Calculated properties

According to r²SCAN, CaNiSiN in P4/nmm has a formation energy of -1.01 eV per atom.
At the r²SCAN level, a (112̄2)-oriented surface of Lu₅Ga₃ in P6₃/mcm shows a surface energy of 1.18 J/m².
At the the study of a defect in HSE06 (with r2SCAN's lattice and size correction) level, the Ti_Sn defect in ordered BeSnAs₀.₅P₁.₅ in C2 shows a HSE06 defect acceptor level above the VBM of 0.81 eV and a deepest defect transition level measured from the nearer of the VBM and CBM (HSE06) of 0.66 eV.
At the r²SCAN level, CeCuGe in P63/mmc (remark: the magnetic order is undecided) shows a net spin moment of 0.34 μ_B/atom. When it is measured, the saturation moment per atom is 0.4 μB (powder, 4.2 K, magnetization to 35 T extrapolated to zero field).
At the r²SCAN level, Sc₄Hf₁₂ON₁₅ in Im3̄m (no spin) shows a density of 11.48 g/cm^3, a cohesive energy of the solid of 7.26 eV per atom and an electronic DOS g(EF) of 0.261 per eV per atom.
At the r2SCAN+rVV10, against HSE06's band edges level, the Fᵢ defect in ordered Mg₀.₂₅Hg₀.₂₅Zn₀.₅Se in I4̄2m shows a donor ionization energy of 1.42 eV, an acceptor level above the VBM of 0.55 eV and a depth of the defect's deepest level from the nearer band edge of 0.55 eV.
At the r²SCAN level, Au₇Zn in Fm3̄m shows an atomic volume of 17.2 A^3/atom.
According to r²SCAN, AcAu₂Cd₄ in P4₂/mnm has a bulk modulus of 73 GPa.